Simulation summary

* Al2 Ga1 N3 in Cm: HSE calculated smallest direct band-gap energy Eg,dir 4.68 eV, calculated E_gap with SO coupling 4.67 eV [observed: Al2 Ga1 N3 (alloy, P63mc): band gap = 4.87 eV (film, optical transmittance and reflectance)]
* Sc3Cu4Si4 in Immm: r²SCAN average volume per atom 14.9 Å³/atom